PET-MAD-S 1.6 (machine-learned potential) run on Cd4SSeTe2 in #6, under uniaxial strain of -0.5% in the [010] direction finished: volume = 31.0 Å³ per atom
Stillinger-Weber (force field) run on CdZnSSe in #25, +0.75% biaxial strain parallel to (100) finished: volume = 24.0 Å³ per atom
r2SCAN run on tetragonal LiH2N, -1.5% biaxial strain parallel to (110) finished: volume = 7.7 Å³ per atom; vs lab value: unstrained LiH2N (I-4): volume 8.15 Å³/atom (diffraction)
SevenNet-0 (machine-learned potential) run on InAlSe3 in #12, under uniaxial strain of +1.5% in the [100] direction finished: volume = 25.1 Å³ per atom
EAM (force field) run on MoAl5 in #182 finished: volume = 17.0 Å³ per atom; vs lab value: volume 15.43 Å³/atom (diffraction)
SevenNet-l3i5 (machine-learned potential) run on Zr5AuSn3 in #193 finished: volume = 22.2 Å³ per atom
SevenNet-0 (machine-learned potential) run on Ti4NbN5 in #166 finished: volume = 9.9 Å³ per atom
SevenNet-0 (machine-learned potential) run on ReFe3Ge8 in #21 (remark: doubtful: it relaxed to a cell whose proportions differ from the given one's by over 8%) finished: volume = 15.3 Å³ per atom
PBE run on In3P2As in #119 finished: volume = 27.3 Å³ per atom
PET-OMAD-S (machine-learned potential) run on CaSnCd2Se4 in C2/m, at 12 GPa finished: volume = 20.8 Å³ per atom
PET-OMat-S (machine-learned potential) run on Ni2GeSi in Pmn21 finished: volume = 12.9 Å³ per atom
PBE run on LaLuN2 in #123 finished: volume = 16.2 Å³ per atom
PET-OMat-S (machine-learned potential) run on Sr2HfTiO6 in P4/mmm, +0.5% uniaxial strain along [100] finished: volume = 13.3 Å³ per atom
PBEsol run on ScGdO3 in #156 finished: volume = 12.4 Å³ per atom; vs lab value: ScGdO3 (Pnma): volume 12.47 Å³/atom (diffraction)
r2SCAN run on Sn3Si3C2Ge4 in #25, -2% biaxial strain parallel to (100) finished: volume = 19.6 Å³ per atom
PBEsol run on GaZn2 in I4/mmm finished: volume = 15.3 Å³ per atom
PBEsol run on Mg2SnSiN4 in #82, +1.5% biaxial strain parallel to (001) finished: volume = 12.3 Å³ per atom
PBE run on ordered Sn0.1Si0.4Ge0.5 in #8, under uniaxial strain of +4.5% in the [001] direction finished: volume = 24.1 Å³ per atom
PBE+D3(BJ) run on cadmium indium selenide (CdIn2Se4) in #111, under uniaxial strain of -1.2% in the [100] direction finished: volume = 28.7 Å³ per atom
non-SCC DFTB (tight binding) run on α-quartz silica in #152, -1% biaxial strain parallel to (0001) finished: volume = 12.1 Å³ per atom; vs lab value: unstrained SiO2 (P3221): volume 12.56 Å³/atom (298 K, diffraction)
PBE run on In2AlAs3 in I-4m2 finished: volume = 27.8 Å³ per atom
PBE run on NaLiB2O4 in I-4, -1.2% uniaxial strain along [110] finished: volume = 8.1 Å³ per atom
PBE run on ordered Ta0.5Nb0.5N in #156 finished: volume = 13.2 Å³ per atom
PBE run on LiPbN in #131, under 1.5 GPa finished: volume = 16.9 Å³ per atom
PET-OMAD-S (machine-learned potential) run on ordered LiCl0.75Br0.25 in #65, under uniaxial strain of -3% in the [100] direction finished: volume = 16.9 Å³ per atom
PBE run on PdCoO2 delafossite finished: volume = 10.5 Å³ per atom
TPSS run on rock salt niobium nitride (remark: doubtful: the pseudopotential, basis or grid may have caused an error) finished: volume = 11.1 Å³ per atom; vs lab value: volume 10.47 Å³/atom (diffraction)
LAK run on Rh in Fm-3m, at 6 GPa finished: volume = 14.2 Å³ per atom; vs lab value: Rh (Fm-3m) at ambient pressure: volume 13.75 Å³/atom (diffraction)
PBE run on PbBi in C2/m, -0.8% biaxial strain in the (001) plane finished: volume = 35.0 Å³ per atom
PET-OMAD-S (machine-learned potential) run on Li2VBiO6 in #146 finished: volume = 10.9 Å³ per atom
r2SCAN run on zinc blende ZnSe finished: volume = 22.7 Å³ per atom; vs lab value: volume 22.76 Å³/atom (diffraction)
PBEsol run on HfTiNbN3 in #107, under uniaxial strain of +1% in the [110] direction finished: volume = 10.6 Å³ per atom